Calculated properties

crystal & symmetry & case & theory & remark & result & measured \\
\hline
AsCuIn2Te2 & I-4m2, No. 119 & temperature: 600 K & r²SCAN+rVV10 & - & κ_lat 3.8 W m-1 K-1; κ_lat without phonon-isotope scattering 3.8 W m-1 K-1; κ_lat (grain size 100 nm) 2.3 W m-1 K-1; thermal diffusivity α (lattice only) 2.7 mm²/s; isochoric volumetric heat capacity 1.40 MJ/(m³ K); heat-capacity-weighted anharmonic linewidth-to-frequency ratio in percent 3.6 & - \\
IrSeSi & P2_1/c, No. 14 & temperature: 600 K & DFT (r2SCAN) & - & κ_lat 12 W m-1 K-1; κ_lat without phonon-isotope scattering 12 W m-1 K-1; κ_lat (grain size 100 nm) 6.6 W m-1 K-1; thermal diffusivity α (lattice only) 5.1 mm²/s; isochoric volumetric heat capacity 2.31 MJ/(m³ K); heat-capacity-weighted anharmonic linewidth-to-frequency ratio in percent 0.92 & - \\
AsPtS4 & C2/m, No. 12 & temperature: 300 K & r²SCAN+rVV10 & metallic, and in good metals electrons carry most of the heat; the lattice part leaves out scattering by electrons, so may be too high & phononic part of the thermal conductivity for heat flow along the crystallographic a axis 1.5 W m-1 K-1; κph ∥ b 8.9 W m-1 K-1; LTC along the c-axis 12 W m-1 K-1 & - \\
BaFe2(P2O7)2 & C2/c & at 600 K & r²SCAN+U & - & phononic part of the thermal conductivity for heat flow along the crystallographic a axis 1.3 W m-1 K-1; κph ∥ b 0.93 W m-1 K-1; LTC along the c-axis 1.2 W m-1 K-1 & - \\
La3AsO3 & C2/m & at 300 K & DFT (r2SCAN) & - & κ_lat 2.6 W m-1 K-1; κ_lat without phonon-isotope scattering 2.6 W m-1 K-1; κ_lat (grain size 100 nm) 2.1 W m-1 K-1; thermal diffusivity α (lattice only) 1.5 mm²/s; isochoric volumetric heat capacity 1.76 MJ/(m³ K); heat-capacity-weighted anharmonic linewidth-to-frequency ratio in percent 3.0 & - \\
LaMoO4 & Cmcm, No. 63 & temperature: 600 K & r²SCAN+U & - & phononic part of the thermal conductivity for heat flow along the crystallographic a axis 4.3 W m-1 K-1; κph ∥ b 1.5 W m-1 K-1; LTC along the c-axis 2.2 W m-1 K-1 & - \\
C2F3LiN4Pr2 & C2/c, No. 15 & temperature: 300 K & DFT (r2SCAN) & - & κ_lat 2.3 W m-1 K-1; κ_lat without phonon-isotope scattering 2.4 W m-1 K-1; κ_lat (grain size 100 nm) 2.0 W m-1 K-1; thermal diffusivity α (lattice only) 0.94 mm²/s; isochoric volumetric heat capacity 2.50 MJ/(m³ K); heat-capacity-weighted anharmonic linewidth-to-frequency ratio in percent 4.2 & - \\
actinium bromide & P6_3/m, No. 176 & temperature: 300 K & r²SCAN+rVV10 & - & κ_lat 1.6 W m-1 K-1; κ_lat without phonon-isotope scattering 1.6 W m-1 K-1; κ_lat (grain size 100 nm) 1.3 W m-1 K-1; thermal diffusivity α (lattice only) 1.3 mm²/s; isochoric volumetric heat capacity 1.22 MJ/(m³ K); heat-capacity-weighted anharmonic linewidth-to-frequency ratio in percent 1.9 & - \\
Ho2CuB4O10 & P21/c & at 600 K & DFT (r2SCAN) & - & κ_lat 4.3 W m-1 K-1; κ_lat without phonon-isotope scattering 4.3 W m-1 K-1; κ_lat (grain size 100 nm) 3.4 W m-1 K-1; thermal diffusivity α (lattice only) 1.1 mm²/s; isochoric volumetric heat capacity 3.89 MJ/(m³ K); heat-capacity-weighted anharmonic linewidth-to-frequency ratio in percent 2.6 & - \\
Ca2P2Sr & P-3m1, No. 164 & temperature: 300 K & r²SCAN+rVV10 & - & κ_lat 4.6 W m-1 K-1; κ_lat without phonon-isotope scattering 4.6 W m-1 K-1; κ_lat (grain size 100 nm) 3.0 W m-1 K-1; thermal diffusivity α (lattice only) 3.4 mm²/s; isochoric volumetric heat capacity 1.36 MJ/(m³ K); heat-capacity-weighted anharmonic linewidth-to-frequency ratio in percent 1.8 & - \\
ClLuMoO4 & P-1, No. 2 & temperature: 300 K & DFT (r2SCAN) & - & phononic part of the thermal conductivity for heat flow along the crystallographic a axis 2.6 W m-1 K-1; κph ∥ b 2.9 W m-1 K-1; LTC along the c-axis 2.6 W m-1 K-1 & - \\
praseodymium pentaphosphide & P2_1/m, No. 11 & temperature: 600 K & DFT (r2SCAN) & - & phononic part of the thermal conductivity for heat flow along the crystallographic a axis 2.2 W m-1 K-1; κph ∥ b 3.8 W m-1 K-1; LTC along the c-axis 3.2 W m-1 K-1 & - \\
titanium trichloride & C2/c, No. 15 & temperature: 600 K & r²SCAN+U+rVV10 & - & phononic part of the thermal conductivity for heat flow along the crystallographic a axis 1.9 W m-1 K-1 & - \\
O8Pt3Sr2 & R-3m, No. 166 & temperature: 300 K & DFT (r2SCAN) & - & phononic part of the thermal conductivity for heat flow along the crystallographic a axis 25 W m-1 K-1; κph ∥ b 25 W m-1 K-1; LTC along the c-axis 14 W m-1 K-1 & - \\
CoLaNaO6W & P2_1, No. 4 & temperature: 300 K & r²SCAN+U & - & phononic part of the thermal conductivity for heat flow along the crystallographic a axis 3.2 W m-1 K-1; κph ∥ b 3.2 W m-1 K-1; LTC along the c-axis 2.4 W m-1 K-1 & - \\
O3SeY3 & R-3, No. 148 & temperature: 600 K & DFT (r2SCAN) & - & phononic part of the thermal conductivity for heat flow along the crystallographic a axis 5.2 W m-1 K-1; κph ∥ b 5.2 W m-1 K-1; LTC along the c-axis 3.9 W m-1 K-1 & - \\
omega-tungsten diboride & - & temperature: 600 K & DFT (r2SCAN) & metallic, and in good metals electrons carry most of the heat; by r2SCAN, their part is 64 W/(m K) at 300 K; the lattice part leaves out scattering by electrons, so may be too high & phononic part of the thermal conductivity for heat flow along the crystallographic a axis 31 W m-1 K-1; κph ∥ b 31 W m-1 K-1; LTC along the c-axis 19 W m-1 K-1 & - \\
alumotantite (aluminum tantalate) & - & temperature: 300 K & DFT (r2SCAN) & - & phononic part of the thermal conductivity for heat flow along the crystallographic a axis 14 W m-1 K-1; κph ∥ b 6.9 W m-1 K-1; LTC along the c-axis 13 W m-1 K-1 & AlTaO4 (C2/m): thermal conductivity 3.9 W/(m K) (polycrystal, 94.5% dense, 298 K, laser flash with DSC heat capacity) \\
wurtzite beryllium telluride & - & temperature: 300 K & DFT (r2SCAN) & - & phononic part of the thermal conductivity for heat flow along the crystallographic a axis 61 W m-1 K-1; κph ∥ b 61 W m-1 K-1; LTC along the c-axis 58 W m-1 K-1 & - \\
F5MgMn & P-1, No. 2 & temperature: 300 K & r²SCAN+U & - & phononic part of the thermal conductivity for heat flow along the crystallographic a axis 3.8 W m-1 K-1; κph ∥ b 3.9 W m-1 K-1; LTC along the c-axis 2.9 W m-1 K-1 & - \\
B2BaMnO6 & R-3, No. 148 & temperature: 600 K & r²SCAN+U & - & phononic part of the thermal conductivity for heat flow along the crystallographic a axis 4.3 W m-1 K-1; κph ∥ b 4.3 W m-1 K-1; LTC along the c-axis 1.5 W m-1 K-1 & - \\
Co5PtS8 & F-43m, No. 216 & temperature: 600 K & DFT (r2SCAN) & metallic, and in good metals electrons carry most of the heat; the lattice part leaves out scattering by electrons, so may be too high & κ_lat 5.0 W m-1 K-1; κ_lat without phonon-isotope scattering 5.0 W m-1 K-1; κ_lat (grain size 100 nm) 3.3 W m-1 K-1; thermal diffusivity α (lattice only) 1.9 mm²/s; isochoric volumetric heat capacity 2.64 MJ/(m³ K); heat-capacity-weighted anharmonic linewidth-to-frequency ratio in percent 1.5 & - \\
S2Se3Sr6Te & C2/m, No. 12 & temperature: 600 K & r²SCAN+rVV10 & - & κ_lat 2.5 W m-1 K-1; κ_lat without phonon-isotope scattering 2.5 W m-1 K-1; κ_lat (grain size 100 nm) 1.8 W m-1 K-1; thermal diffusivity α (lattice only) 1.8 mm²/s; isochoric volumetric heat capacity 1.35 MJ/(m³ K); heat-capacity-weighted anharmonic linewidth-to-frequency ratio in percent 3.2 & - \\
FeSnSbO6 & P42nm & at 300 K & r²SCAN+U & - & κ_lat 24 W m-1 K-1; κ_lat without phonon-isotope scattering 24 W m-1 K-1; κ_lat (grain size 100 nm) 12 W m-1 K-1; thermal diffusivity α (lattice only) 8.9 mm²/s; isochoric volumetric heat capacity 2.67 MJ/(m³ K); heat-capacity-weighted anharmonic linewidth-to-frequency ratio in percent 1.0 & - \\